r2SCAN run on LiCoOSe (R3m), at 4.5 GPa finished: theoretical band gap = 1.01 eV
r²SCAN+D3(BJ) run on wurtzite aluminum antimonide, +2.4% biaxial strain in the (0001) plane, other dimensions held finished: theoretical band gap = 1.01 eV; vs observed: unstrained AlSb (F-43m): band gap = 1.6 eV (300 K)
PBEsol run on ordered Na0.5Li0.5S (P63/mmc), -0.8% uniaxial strain along [1-100] finished: theoretical band gap = 0.78 eV
PBE run on Sn2GeSiO8 (P2/m), -3% biaxial strain in the (001) plane finished: theoretical band gap = 2.02 eV
LDA run on PtPdNi2 (Cm), no spin finished: theoretical band gap = 0.00 eV
vdW-DF-cx run on ordered W0.6Mo0.4 (C2/m), +1.6% biaxial strain in the (001) plane finished: theoretical band gap = 0.00 eV
PBE0@PBE run on tetragonal strontium tungstate finished: theoretical band gap = 6.96 eV
PBEsol run on tantalum dioxide (I41/amd) finished: theoretical band gap = 0.00 eV; vs observed: TaO2 (P42/mnm): band gap = 0.3 eV (film, spectroscopic ellipsometry)
HSE06@PBE run on Ba3SrNb2O9 (P63/mmc) finished: theoretical band gap = 5.34 eV
PW91 run on NbMo3As4 (Pm), +1% biaxial strain in the (001) plane, other dimensions held finished: theoretical band gap = 0.00 eV
r2SCAN run on HfZrTiSiO8 (I-4m2), +2% biaxial strain in the (110) plane finished: theoretical band gap = 4.00 eV
AM05 run on MgCNi3 (Pm-3m), +1.6% uniaxial strain along [001] finished: theoretical band gap = 0.00 eV; vs observed: unstrained MgCNi3 (Pm-3m): band gap = 0 eV (a metal, no gap)
PBEsol run on VMo2NbO8 (Pmmm) (remark: doubtful) finished: theoretical band gap = 0.00 eV
PBEsol run on Al8C3Si3 (Cm), +3% biaxial strain in the (001) plane, other dimensions held finished: theoretical band gap = 0.00 eV
LDA run on Mn3S2Se (I-4m2), -3.6% biaxial strain in the (001) plane, other dimensions held (remark: not the ground state) finished: theoretical band gap = 0.00 eV
HSE06@PBE run on Cs2AuInCl6 (Pmn21), at 4 GPa finished: theoretical band gap = 2.18 eV